Simulation summary

At the r2SCAN+D3, Reuss's bound, as under hydrostatic pressure level, barium manganese fluoride (BaMnF$_4$) (Cmc2$_1$) shows a bulk modulus of 54 GPa.
At the r2SCAN+U, Reuss's bound at 300 K level, spinel Mn ferrite (Fd$\bar{3}$m) shows a bulk modulus of 166 GPa. Experiment gives it a bulk modulus of 185 GPa (spinel).
At the r2SCANh level, tungsten tetraboride (WB$_4$) (P6$_3$/mmc) shows a bulk modulus of 313 GPa. In experiments on WB4 (hexagonal hP10, P63/mmc), the bulk modulus is 262.5 GPa (single crystal, 295 K, single-crystal X-ray diffraction under pressure to 54 GPa).
At the r2SCAN+D3 level, rhenium tetraboride (ReB$_4$) (P6$_3$/mmc) shows a bulk modulus of 328 GPa.
According to LAK, pyrochlore ytterbium titanate has a bulk modulus of 201 GPa. When Yb2Ti2O7 (Fd-3m) is measured, the bulk modulus is 219 GPa (high-pressure X-ray diffraction).
According to PET-OMAD, Reuss's bound at 300 K, on a structure that the potential relaxed and DFT didn't, pyrite FeS2 (Pa-3) has a bulk modulus of 157 GPa. In experiments on FeS2 (Pa-3), the bulk modulus is 147 GPa (pyrite, single crystal, 298 K, derived from single-crystal elastic constants).
At the GGA-PBE level, rock-salt tantalum monocarbide (Fm$\bar{3}$m) shows a bulk modulus of 326 GPa. Experimentally, it has a bulk modulus of 283 GPa (rock salt, single crystal, from measured single-crystal elastic constants).
At the PBE0 level, spinel tin(IV) nitride shows a bulk modulus of 199 GPa. Experimentally, it has a bulk modulus of 149 GPa (γ, spinel, equation of state).
At the AM05 level, zinc-blende aluminium phosphide shows a bulk modulus of 85 GPa. In the lab, it shows a bulk modulus of 95 GPa.
At the r2SCAN meta-GGA level, marcasite-type iron diselenide shows a bulk modulus of 125 GPa. In the lab, FeSe2 (Pnnm) shows a bulk modulus of 114.1 GPa (marcasite, single crystal, 298 K, third-order Birch-Murnaghan fit, K0' fixed at 4.6, single-crystal X-ray diffraction).
According to BEEF-vdW, rock-salt silver(I) bromide (Fm$\bar{3}$m) has a bulk modulus of 33 GPa. In the lab, it shows a bulk modulus of 40.6 GPa.
At the B3LYP level, EuPO4 (P21/c) shows a bulk modulus of 117 GPa. In experiments on it, the bulk modulus is 127 GPa (polycrystal).
At the RPBE level, infinite-layer LaNiO$_2$ shows a bulk modulus of 133 GPa.
At the GGA-PBE level, holmium orthovanadate (HoVO$_4$) (I4$_1$/amd) shows a bulk modulus of 131 GPa. When it is measured, the bulk modulus is 143 GPa (powder, high-pressure X-ray diffraction in argon).
According to vdW-DF2, beryllium silicate (Be$_2$SiO$_4$) (R$\bar{3}$) has a bulk modulus of 172 GPa. In the lab, it shows a bulk modulus of 201 GPa (phenakite, single crystal, isothermal, single-crystal XRD compression).
At the RPBE level, zinc-blende aluminum antimonide shows a bulk modulus of 46 GPa. In the lab, it shows a bulk modulus of 58.1 GPa.